DFT results

Calculations on rutile GeO₂ (+0.8% uniaxial strain along [100]) with GGA-PBEsol yield a volume of 9 Å^3/atom. Experimentally, unstrained GeO2 (P42/mnm) has a volume of 9.26 Å³/atom (diffraction).
Calculations on Na₄LiBr₅ (I4/mmm) with GGA-PBE (remark: doubtful) yield a hole effective mass mh* harmonically averaged over directions of 1.363 m_e.
With GGA-PBEsol, we obtain for TaNbO₅ (C2/m) (-3.6% uniaxial strain along [010]) a hole effective mass mh* harmonically averaged over directions of 1.770 m_e, a strain energy Es of 21.82 meV/atom and a uniaxial stress σ (positive in tension) of -10.29 GPa.
Calculations on Ag4AsF (R-3m) with GGA-PBEsol yield a ΔHf of -0.2 eV/atom.
Calculations on Ba₃Ca₃InBiO₂ (P4̄m2) with LDA yield a volume of 26 Å^3/atom.
Calculations on face-centered cubic Ti with LDA yield a volume of 16 Å^3/atom. When Ti (P63/mmc) is measured, the volume is 17.66 Å³/atom (diffraction).
Calculations on NbW₂CN₂ (P6̄m2) with AM05 yield a D(E) averaged from about 0.2 eV below to about 0.2 eV above EF of 0.289 states/eV per atom.
With GGA-PBEsol, we obtain for HfZrTi₂O₈ (Pm) (+0.75% uniaxial strain along [010]) an electron effective mass of 1.46 m_e.
Calculations on CdSnO₂ (P4mm) with rev-vdW-DF2 yield a hole effective mass mh* harmonically averaged over directions of 0.721 m_e.
Calculations on In₂PAs (R3m) with GGA-PBE yield a D_calc of 4.976 g/cc, a mean nearest-neighbour distance of 2.613 Å, a lattice parameter along the a axis of 4.293 Å, a lattice constant c of 42.08 Å and a mean distance between the indium site and the 4 closest atoms of 2.630 Å.
With GGA-PBE, we obtain for a sheet of BN an electron affinity (EA) of 1.1 eV.
Calculations on ZrSe2 (P-3m1) (at 3 GPa) with HSE06 yield a calculated minimum direct band gap of 1.539 eV. When ZrSe2 (P-3m1) at ambient pressure is measured, the smallest direct gap is 1.61 eV.
Calculations on a sheet of PbTiSe3 with LDA yield a D(E) averaged from about 0.2 eV below to about 0.2 eV above EF of 0.384 states/eV per atom.
With revTPSS, we obtain for PbTiO₂Se (Pmm2) a volume of 18 Å^3/atom.
With MACE-MPA-0 (machine-learned potential), we obtain for vacancy-ordered double perovskite Rb₂SnCl₆ (Fm3̄m) (+3% uniaxial strain along [110], other dimensions held) a strain energy Es of 1.168 meV/atom and a uniaxial stress σ (positive in tension) of 0.373 GPa.
Calculations on Ga2Al2PN3 (Pmm2) with GGA-PBE yield a D_calc of 4.193 g/cc, a mean nearest-neighbour distance of 1.990 Å, a lattice parameter along the a axis of 3.329 Å, a lattice parameter b of 6.823 Å and a lattice constant c of 4.645 Å.